AgWO3 [Pm-3m] | r²SCAN | mean atomic volume: 11.9 Å3/atom
HfTi3O8 [P2], +2% biaxial strain in the (001) plane | GFN1-xTB (tight binding) | mean atomic volume: 9.9 Å3/atom
Zn₄GeSiO₈ [P3m1] | SevenNet-l3i5 (machine-learned potential) | mean atomic volume: 11.4 Å3/atom
Bi2SbS3 [P-3m1], at 1 GPa | GGA-PBE | mean atomic volume: 24.7 Å3/atom
PtTiSi [F4̄3m] | GGA-PBE | mean atomic volume: 17.1 Å3/atom
GeAs2S2Te2 [Cm] | GGA-PBEsol | mean atomic volume: 25.3 Å3/atom
W₂GeSi₃ [Pm], +1.5% uniaxial strain along [001] | SevenNet-l3i5 (machine-learned potential) | mean atomic volume: 14.2 Å3/atom
delta′-niobium mononitride | AM05 | mean atomic volume: 10.4 Å3/atom; vs experimental value: volume 10.55 Å³/atom (diffraction)
Zr₂CaBaO₆ [P4/mmm], at 4 GPa | PET-OMat-S (machine-learned potential) | mean atomic volume: 14.3 Å3/atom
AlGaInN₃ [P2₁] | GGA-PBE | mean atomic volume: 12.7 Å3/atom
MoSSe [P6̄m2], +0.8% biaxial strain in the (0001) plane | PBE+D3(BJ) | mean atomic volume: 18.7 Å3/atom
TaNb3N4 [P-6m2], +0.75% biaxial strain in the (0001) plane | GGA-PBE | mean atomic volume: 11.1 Å3/atom
WSTe [P3̄m1] | optB88-vdW | mean atomic volume: 22.4 Å3/atom
Pb₂Ge₂SSeTe₂ [Pm] | rev-vdW-DF2 | mean atomic volume: 28.6 Å3/atom
Sn₄Pt [Ccce], -3.6% biaxial strain in the (001) plane | r²SCAN | mean atomic volume: 22.8 Å3/atom; vs experimental value: unstrained Sn4Pt (Ccce): volume 23.39 Å³/atom (diffraction)
MnZnS2 [Cm], -0.75% biaxial strain in the (010) plane | PET-OMat-S (machine-learned potential) | mean atomic volume: 21.0 Å3/atom
BaEuTi2O6 [I-42m] | LDA | mean atomic volume: 11.7 Å3/atom
TiHfPb₂O₆ [Fm3̄m], +1.2% uniaxial strain along [110] | GGA-PBEsol | mean atomic volume: 13.1 Å3/atom
InTi₂N MAX phase, -1.5% uniaxial strain along [0001] | LDA | mean atomic volume: 13.6 Å3/atom
CdZnTe₂ [P4̄m2] | MACE-MPA-0 (machine-learned potential) | mean atomic volume: 33.2 Å3/atom
Cu2SSe [P3m1] | GGA-PBEsol | mean atomic volume: 17.6 Å3/atom
2H-WTe2 [P63/mmc] | rev-vdW-DF2 | mean atomic volume: 25.5 Å3/atom
HgPbTe₂ [R3̄m], at 1 GPa | vdW-DF-cx | mean atomic volume: 30.1 Å3/atom
HfSiC₂ [P3m1], P3m1 order with 38% unlike pairs | MACE-MPA-0 (machine-learned potential) | mean atomic volume: 13.3 Å3/atom
Ge3C5 [Cm] | GFN1-xTB (tight binding) | mean atomic volume: 13.5 Å3/atom
wurtzite boron nitride | rev-vdW-DF2 | mean atomic volume: 5.9 Å3/atom; vs experimental value: BN (F-43m): volume 5.91 Å³/atom (diffraction)
CuNiCo [P3m1] | EAM (force field) | mean atomic volume: 11.3 Å3/atom
molybdenum phosphide (MoP) [P6₃/mmc], started as P63/mmc | PET-MAD-S 1.6 (machine-learned potential) | mean atomic volume: 14.4 Å3/atom; vs experimental value: MoP (P-6m2): volume 14.35 Å³/atom (diffraction)
Ti₃ZrSi₄ [Pm], +1.2% biaxial strain in the (100) plane | GGA-PBE | mean atomic volume: 16.0 Å3/atom
rock-salt LaTe [Fm-3m] | MACE-MPA-0 (machine-learned potential) | mean atomic volume: 34.1 Å3/atom; vs experimental value: volume 32.91 Å³/atom (diffraction)
NiCoPBr [P3m1] | GGA-PBE | mean atomic volume: 17.9 Å3/atom
LaCoAl2 [Cmmm], +2% biaxial strain in the (001) plane | GGA-PBE | mean atomic volume: 20.5 Å3/atom